WAs₂ (C2/m, No. 12)
functional: DFT-PBE
V/N: 17.3 Å^3/atom

C11b Hf₂Cu, (001)-plane biaxial strain: +0.8%
functional: r2SCAN+SOC
average DOS within approximately ±0.2 eV of the Fermi level: 0.476 states/eV per atom
Fermi velocity averaged over the Fermi surface: 3.719 10⁵ m/s

TaNbC₂ (P4/mmm, No. 123)
functional: DFT-PBE
V/N: 11.2 Å^3/atom

Sn₂Si₄CGe₅ (Cm, No. 8)
functional: DFT-r2SCAN
V/N: 21.4 Å^3/atom

SrVBi2 (I4/mmm)
functional: SevenNet-0 (machine-learned potential)
V/N: 29.9 Å^3/atom

LaScB₂O₆ (R3̄, No. 148), ε_[112̄0] = -0.75%, uniaxial
functional: DFT-r2SCAN
remark: doubtful
hole eff. mass (directional harmonic avg.): 1.878 m0

Fe₂Pt₃Ni₃ (Cmmm, No. 65), 5 GPa
functional: DFT-PBE
V/N: 12.8 Å^3/atom

BaTiV2O8 (I-4m2)
functional: DFT-r2SCAN
CBM effective mass: 1.19 m0

Pb₂SSe (R3̄m, No. 166)
functional: PET-OMat-S (machine-learned potential)
Debye temperature ΘD from the average sound velocity: 193.7 K

CdZnW₂O₈ (P2, No. 3), ε_[100] = +1.2%, uniaxial
functional: DFT-PBEsol
longest Zn–X distance (X = first-shell neighbor): 2.306 Å
average transverse strain: -0.409 %

TlSbO₃ (R3̄, No. 148)
functional: HSE06@PBE
calculated Eg: 3.21 eV

Ru₂RhNi (P2/m, No. 10), 5 GPa
functional: DFT-PBEsol
average DOS within approximately ±0.2 eV of the Fermi level: 1.283 states/eV per atom
Fermi velocity averaged over the Fermi surface: 3.654 10⁵ m/s

bcc Sb
functional: MACE-MPA-0 (machine-learned potential)
bulk modulus K: 64 GPa
experiment: Sb (trigonal, R-3m): bulk modulus = 40.4 GPa (single crystal, 295 K, Reuss value from single-crystal elastic constants)

4H-Ge, 8 GPa
functional: PBE+D3(BJ)
enthalpy referenced to the diamond-type (A4) structure: 11.12 meV atom⁻¹

HfSnS₂Se₂ (P3m1, No. 156), 4 GPa
functional: PBE+D3(BJ)
V/N: 21.7 Å^3/atom

SnGeSi₂O₈ (Pmmm, No. 47), ε_biax = +3% in the (001) plane, all other strains zero
functional: rigid-ion Morse (force field)
ΔE vs. the undeformed cell: 35.41 meV atom⁻¹
⟨σ∥⟩ (tension positive): 18.49 GPa

YGaN₂ (P4/mmm, No. 123), with the lattice vectors of YInN₂
functional: DFT-PBE
bulk modulus K: 102 GPa

Fe₁₄CoNi (Cmmm, No. 65), ε_biax = +2% in the (001) plane, all other strains zero
functional: SevenNet-0 (machine-learned potential)
ΔE vs. the undeformed cell: 12.41 meV atom⁻¹
⟨σ∥⟩ (tension positive): 8.395 GPa

CsRbSr₂Cl₆ (Amm2, No. 38), (001)-plane biaxial strain: +1%
functional: DFT-r2SCAN
V/N: 33.4 Å^3/atom

MnCoFe₄O₈ (F4̄3m, No. 216)
functional: PBE+U
V/N: 11.2 Å^3/atom

HfTiGe₂ (Pmma, No. 51), ε_[001] = -3.6%, uniaxial
functional: DFT-PBE
remark: doubtful
ΔE vs. the undeformed cell: 6.918 meV atom⁻¹
uniaxial stress σ (positive in tension): -3.247 GPa

TaW₇ (C2/m, No. 12)
functional: DFT-PBEsol
average DOS within approximately ±0.2 eV of the Fermi level: 0.389 states/eV per atom

1T-HfSe2 (P-3m1)
functional: DFT-HSE06
calculated Eg: 0.93 eV
experiment: band gap = 1.1 eV

MoN (I4/mmm)
functional: rSCAN
average DOS within approximately ±0.2 eV of the Fermi level: 0.447 states/eV per atom
Fermi velocity averaged over the Fermi surface: 4.903 10⁵ m/s

MnGa₄ (Im3̄m, No. 229), (001)-plane biaxial strain: +2.4%
functional: DFT-PBEsol
V/N: 17.4 Å^3/atom

rutile CrO₂ (P4₂/mnm, No. 136)
functional: DFT-PBE
average DOS within approximately ±0.2 eV of the Fermi level: 0.210 states/eV per atom
spin polarisation of the electronic states near the Fermi level: 100 %
maximum spin magnetic moment on a single atom: 2.248 μ_B

SnTiO₃ (Amm2, No. 38)
functional: DFT (LDA)
V/N: 12.0 Å^3/atom

HfNbTi₂O₈ (P4̄m2, No. 115)
functional: MACE-MPA-0 (machine-learned potential)
formation energy per atom: -3.08 eV per atom

wurtzite CdO
functional: DFT-PBEsol
lowest Γ-point phonon frequency excluding acoustic modes (imaginary reported as negative): 54.53 cm^-1

NaGaSe₂ (I4̄2d, No. 122)
functional: PET-OMat-S (machine-learned potential)
V/N: 27.7 Å^3/atom

GaAl₃N₄ (Cm, No. 8)
functional: DFT-PBEsol
CBM effective mass: 0.27 m0

WMoS₄, 2D sheet, uniaxial strain of +0.8% parallel to the shortest primitive vector
functional: DFT-PBEsol
calculated Eg: 1.78 eV